First-principles data

Sr2AlNbO6 (strontium aluminum niobate) (Fm-3m), niobium vacancy, at the allowed chemical potentials that minimize its formation energy by r²SCAN with HSE06 band edges => formation energy (charge +3, Fermi level at VBM) 2.71 eV, formation energy (charge +2, Fermi level at VBM) 4.10 eV, formation energy (charge 0, Fermi level at VBM) 6.66 eV, formation energy (charge -1, Fermi level at VBM) 8.16 eV, formation energy (charge -2, Fermi level at VBM) 9.96 eV, formation energy (charge -3, Fermi level at VBM) 11.94 eV
CoZrMg (Cmcm) by r2SCAN meta-GGA (remark: With all its spins parallel, the crystal lies 15 meV per spin above this order in r2SCAN, which is far less than in the model. So its spins don't follow the model, and none of these values can be relied on) => spin-wave bandwidth 299 meV, largest spin-wave velocity 86 km/s
RhIr (I41/amd), 193Ir Mössbauer spectrum by r2SCAN meta-GGA => Ir quadrupole splitting -0.21 mm/s, Vzz at the Ir nucleus -1.39 ×10²¹ V/m², EFG asymmetry (Ir) 0.00
Pd4MnMo (P4/mmm) by r²SCAN with spin–orbit coupling => Mn orbital moment for magnetization along the c axis 0.014 μB, orbital moment of Mn for a-axis magnetisation 0.015 μB
CuPd4Co (P4/mmm) by r²SCAN with spin–orbit coupling => magnetic anisotropy energy density 0.93 MJ/m³, magneto-crystalline anisotropy energy E_MCA 0.48 meV per magnetic atom, magnetocrystalline anisotropy field μ₀H_A 5.8 T, magnetic hardness parameter κ 2.66, theoretical (BH)_max 33 kJ/m³
C26H16N8O2 (P-1) by r²SCAN+rVV10 shifted to the HSE06 gap => direct absorption coefficient at 589 nm 23 per μm
LaCuOS (P4/nmm), on the r2SCAN structure by G₀W₀@r²SCAN => calculated VBM–CBM gap 3.09 eV; vs experimental value: band gap = 3.1 eV (ZrCuSiAs type, direct)
ScMnTlF6 (P312) by r²SCAN with spin–orbit coupling => magnetic anisotropy energy density -0.0017 MJ/m³, magneto-crystalline anisotropy energy E_MCA -0.0016 meV per magnetic atom
GaxFe1−xN (x = 0.25) (F-43m), configurationally random alloy by HSE06 hybrid DFT => calculated VBM–CBM gap 2.07 eV
6H-cadmium(II) iodide (P3m1), hole transport by HSE06 with spin–orbit coupling => S at carrier concentration 1e+18 cm⁻³ and T = 300 K 523 uV/K, S at carrier concentration 1e+19 cm⁻³ and T = 300 K 332 uV/K, S at carrier concentration 1e+20 cm⁻³ and T = 300 K 187 uV/K, S at carrier concentration 1e+21 cm⁻³ and T = 300 K 78 uV/K
Cu2O3 (dicopper trioxide) (Fdd2) by HSE06 with spin–orbit coupling => undoped electrical conductivity over relaxation time along the a axis at 900 K 0.0025 ×10¹⁸ per Ω m s, b-axis electrical conductivity per relaxation time σ/τ of the undoped material at 900 K 0.0013 ×10¹⁸ per Ω m s, intrinsic electrical conductivity in the c direction divided by the relaxation time at 900 K 0.0022 ×10¹⁸ per Ω m s
CoMn (P4/nmm) by r2SCAN meta-GGA => formation energy relative to the convex hull 63 meV per atom, atomisation energy per atom 4.10 eV atom⁻¹, N(EF) 0.48 per eV per atom, γ_band 2.28 mJ/(mol K²), density ρ 7.69 g/cm³
Ba3Au2Ga2 (Immm), 197Au Mössbauer spectrum by r2SCAN meta-GGA => Au quadrupole splitting -3.17 mm/s, Vzz at the Au nucleus -29.1 ×10²¹ V/m², EFG asymmetry (Au) 0.40
Np2La3O10 (P-1) by r²SCAN+U => formation energy relative to the convex hull 15 meV per atom
Nb2MnS6 (C2/m) by r²SCAN with spin–orbit coupling => magnetic anisotropy energy density 0.032 MJ/m³, magneto-crystalline anisotropy energy E_MCA 0.035 meV per magnetic atom
Li (Im-3m) by r²SCAN+D3 => longitudinal velocity of sound 5.90 km/s, transverse speed of sound 2.83 km/s, ΘD 309 K; vs experimental value: longitudinal speed of sound = 6030 m/s, transverse speed of sound = 2.29 km/s (polycrystal, 295 K, ultrasonic pulse-echo), Debye temperature = 352 K (0 K, calorimetric)
Tc2PdTlO8 (P-1) by r²SCAN shifted to the HSE06 gap => refractive index at 589 nm in a direction 12° from the b axis 2.36, refractive index at 589 nm in a direction 30° from the a axis 2.41, 589 nm refractive index for polarization 40° off the c-axis 3.06
BaSrO2 (R-3m), interstitial Sr, in the growth that favours it most by r²SCAN with HSE06 band edges (remark: further charges may be stable) => formation energy (charge +2, Fermi level at VBM) -2.69 eV, formation energy (charge +1, Fermi level at VBM) 1.28 eV
Sr0.9Al0.1O1.05 on a GaN substrate by r²SCAN with hybrid band edges (remark: a learned potential made the glass; this method missed its lab check) => valence band discontinuity (hole barrier) 0.024 eV
Ir2Ca2Si2B (C2/m) by r2SCAN meta-GGA => Vzz at the Ir nucleus 6.29 ×10²¹ V/m², EFG asymmetry (Ir) 0.95
Ni4CoV3 (I4/mmm) by r²SCAN with spin–orbit coupling => Ni orbital moment for magnetization along the c axis 0.017 μB
MnRhPtGa (Pmmm) by r²SCAN with spin–orbit coupling => Mn orbital moment for magnetization along the c axis 0.022 μB, orbital moment of Mn for a-axis magnetisation 0.029 μB
Pt2RuNi (Pmmm) by r2SCAN meta-GGA => Vzz at the Ni nucleus -1.43 ×10²¹ V/m², EFG asymmetry (Ni) 0.01, unsigned quadrupole coupling constant (QCC) of Ni 5.59 MHz, highest pure quadrupole resonance frequency of nickel 2.80 MHz, EFG asymmetry (Ru) 0.23
CoNb2Ti2 (I4/mmm) by r²SCAN with spin–orbit coupling => magnetic anisotropy energy density -0.081 MJ/m³, magneto-crystalline anisotropy energy E_MCA -0.040 meV per magnetic atom